Comparing methods with experiment: volume

δ-Cu7In3. Experiment gives 14.67 Å³/atom (diffraction). Calculations give 14.4 Å³/atom with DFT (r2SCAN).

NaAgC5O5·2H2O (Pbcm). In the lab it is 11.14 Å³/atom (293 K, diffraction). Calculations give 10.42 Å³/atom with r2SCAN+rVV10.

UNi5Ge3 (Pnma). In the lab it is 14.04 Å³/atom (diffraction). Calculations give 13.85 Å³/atom with DFT (r2SCAN).

SrSO4 (Pnma). Experiment gives 12.83 Å³/atom (diffraction). Calculations give 14.03 Å³/atom with DFT (r2SCAN).

KCoB4O6F3 (P21/c). In the lab it is 10.04 Å³/atom (100 K, diffraction). Calculations give 10.09 Å³/atom with r2SCAN+U.

double perovskite Ba2ErSbO6. In the lab it is 14.80 Å³/atom (diffraction). Calculations give 14.52 Å³/atom with r2SCAN0, 15.24 Å³/atom with MACE-MPA-0 (machine-learned potential), 14.71 Å³/atom with hybrid DFT (HSE06), 14.71 Å³/atom with DFT-PBEsol and 14.8 Å³/atom with DFT (r2SCAN).

Ba2DySbO6 (Fm-3m). Measurements give 14.98 Å³/atom (diffraction). Calculations give 15.22 Å³/atom with MS1, 14.89 Å³/atom with DFT-PBEsol, 15.45 Å³/atom with MACE-MPA-0 (machine-learned potential), 15.02 Å³/atom with DFT (r2SCAN) and 15.4 Å³/atom with DFT-PBE.

Np(SeO3)2 (P21/c). Measurements give 14.45 Å³/atom (296 K, diffraction). Calculations give 14.8 Å³/atom with r2SCAN+U and 14.77 Å³/atom with DFT (r2SCAN).

GdMgPd (P-62m). Measurements give 21.88 Å³/atom (diffraction). Calculations give 22.02 Å³/atom with DFT (r2SCAN) and 22.39 Å³/atom with DFT-PBE.

Ba4YCu3O9 (Pm-3n). In the lab it is 15.44 Å³/atom (diffraction). Calculations give 15.44 Å³/atom with DFT (r2SCAN).

NdGeBO5 (P21/c). Experiment gives 11.85 Å³/atom (diffraction). Calculations give 11.9 Å³/atom with DFT (r2SCAN).

Ba2Nd2Co4O11 (Pmmm). Measurements give 12.16 Å³/atom (diffraction). Calculations give 12.45 Å³/atom with DFT (r2SCAN).

CoS2 (Pa-3). In the lab it is 14.16 Å³/atom (295 K, diffraction). Calculations give 13.1 Å³/atom with DFT-PBEsol, 14.8 Å³/atom with hybrid DFT (HSE06), 14.07 Å³/atom with DFT (r2SCAN), 13.92 Å³/atom with DFT-PBE and 12.69 Å³/atom with DFT (LDA).

CuMnVO4 (Cmcm). Measurements give 11.67 Å³/atom (293 K, diffraction). Calculations give 11.69 Å³/atom with hybrid DFT (HSE06), 11.39 Å³/atom with DFT (r2SCAN), 12.12 Å³/atom with PBE+U, 11.63 Å³/atom with DFT-PBE and 11.49 Å³/atom with r2SCAN+U+rVV10.

Bi2Te2O5(TeO3)2 (P21/c). In the lab it is 15.40 Å³/atom (diffraction). Calculations give 15.96 Å³/atom with hybrid DFT (HSE06), 15.64 Å³/atom with DFT (r2SCAN), 15.55 Å³/atom with r2SCANh and 15.13 Å³/atom with r2SCAN+rVV10.

Hf(SO4)2·4H2O (Fddd). Measurements give 8.96 Å³/atom (100 K, diffraction). Calculations give 8.8 Å³/atom with r2SCAN+rVV10.